DFT results

When Li2Ga2SSe3 (space group C2) is calculated with PBEsol, the hole effective mass (harmonic mean over directions) is 0.466 m_0, the polycrystalline shear modulus in the Voigt-Reuss-Hill approximation is 18.20 GPa, the VRH Young's modulus is 47.50 GPa, the Voigt-Reuss-Hill Poisson ratio ν_VRH is 0.304 and the polycrystalline longitudinal sound velocity is 4.043 km/s.

We ran r2SCAN on InAl2P3 (space group Pmn21, #31) and found that its ρ is 3.281 g/cm^3, its avg. NN distance rNN is 2.390 Å, its unit-cell parameter a is 3.963 Å, its b is 11.94 Å, its lattice parameter c is 5.598 Å and its average P-site bond length (4 nearest neighbors) is 2.432 Å.

We ran PBEsol on AlB2N3 (space group I-4m2) (+1% biaxial strain in the (001) plane, other dimensions held) and found that its strain energy Es is 2.993 meV/atom and its mean biaxial stress (tension positive) is 6.845 GPa.

We ran SevenNet-l3i5 (machine-learned potential) on CaPt3B (space group P4mm) and found that its polycrystalline shear modulus in the Voigt-Reuss-Hill approximation is 23.44 GPa, its VRH Young's modulus is 66.98 GPa, its elastic stiffness constant C11 is 230.9 GPa, its elastic stiffness constant C12 is 123.3 GPa, its elastic stiffness constant C13 is 121.9 GPa and its elastic stiffness constant C33 is 209.0 GPa.

We ran r2SCAN on ScHfTaO6 (space group P42nm) (+4.5% uniaxial strain along [100]) and found that its static εr is 32.7.

When Ca4O3F2 (space group C2/m) is calculated with r2SCAN, the lowest zone-centre optic mode frequency (negative when imaginary) is 131.6 1/cm, the mean phonon thermal conductivity κph at a temperature of 300 K is 7.653 W/m·K and the isotropic average of the lattice thermal conductivity tensor at room temperature in the absence of isotopic disorder is 7.721 W/m·K.

We ran PBEsol on Sc3AlN4 (space group Pm-3m, #221) (at 6 GPa) and found that its lowest zone-centre optic mode frequency (negative when imaginary) is 100.4 1/cm.

We ran SevenNet-0 (machine-learned potential) on Rb2NaZnF6 (space group Fm-3m, #225) (on the lattice of K2NaZnF6) and found that its lowest zone-centre optic mode frequency (negative when imaginary) is 53.72 1/cm.

We ran HSE12 on MgMnPt2 (space group Pmmm) (at 1.5 GPa) and found that its N(E) within ~0.4 eV of EF is 0.191 states/eV per atom and its maximum site-projected spin moment is 4.479 μ_B.

We ran HSE06 on PdAuPtSn2 (space group P3m1, #156) and found that its E_f is -0.47 eV per atom.

We ran r2SCAN on AgHg2BSe4 (space group I-4, #82) (+1.6% biaxial strain in the (001) plane) (remark: without LO-TO splitting) and found that its highest optical phonon frequency at Γ is 521 1/cm.

We ran BEEF-vdW on MgCdTe2 (space group R3m, #160) (-3% uniaxial strain along [0001]) and found that its strain energy Es is 4.522 meV/atom and its uniaxial normal stress (compression negative) is -1.271 GPa.

When Y3Sc3CuSi2 (space group P-62m, #189) is calculated with vdW-DF3-opt2 (remark: doubtful: the average over energy may be far from the value at the Fermi level itself, and can even change the other way), the N(E) within ~0.2 eV of EF is 1.511 states/eV per atom.

When cubic boron nitride (-0.5% uniaxial strain along [111]) is calculated with r2SCAN, the volume is 5.9 Å³ per atom. When unstrained BN (F-43m) is measured, the volume is 5.91 Å³/atom (diffraction).

We ran HSE06 on BaTlO6I (space group P312, #149) and found that its lowest zone-centre optic mode frequency (negative when imaginary) is 70.66 1/cm.

We ran PET-OMat-S (machine-learned potential) on Sn7Ge3PbSi (space group P3m1, #156) (remark: without LO-TO splitting) and found that its highest optical phonon frequency at Γ is 289 1/cm.

We ran r2SCAN on Ba2ZrNbO6 (space group Fm-3m, #225) and found that its N(E) within ~0.2 eV of EF is 0.220 states/eV per atom, its polycrystalline shear modulus in the Voigt-Reuss-Hill approximation is 94.54 GPa, its VRH Young's modulus is 240.2 GPa, its elastic stiffness constant C11 is 331.2 GPa, its elastic stiffness constant C12 is 95.58 GPa and its elastic stiffness constant C44 is 81.58 GPa.

We ran PET-MAD-S 1.6 (machine-learned potential) on B2NSb (space group I-42d) and found that its volume is 11.2 Å³ per atom.

We ran PBEsol+SOC on CuNi2Co3 (space group P4/mmm) (on the lattice of PtNi2Co3) and found that its theoretical energy gap is 0.00 eV.

We ran PET-OMAD-S (machine-learned potential) on zirconium monogermanide (ZrGe) (space group Fm-3m, #225) and found that its volume is 19.8 Å³ per atom.

We ran HSE06 on YSc2In3Te6 (space group C2/m, #12) (remark: doubtful: so small a gap may close between the k-points) and found that its theoretical energy gap is 0.10 eV.

When Al5P3BiSb (space group R3m) is calculated with SevenNet-0 (machine-learned potential) (remark: without LO-TO splitting), the highest optical phonon frequency at Γ is 418 1/cm.

When MoPt2-type VPt2 (space group Immm) (-2.25% biaxial strain in the (010) plane, other dimensions held) is calculated with SG4, the lowest zone-centre optic mode frequency (negative when imaginary) is 120.4 1/cm.

When Pb2Ge2S3Se (space group R-3m) is calculated with LDA, the volume is 22.1 Å³ per atom.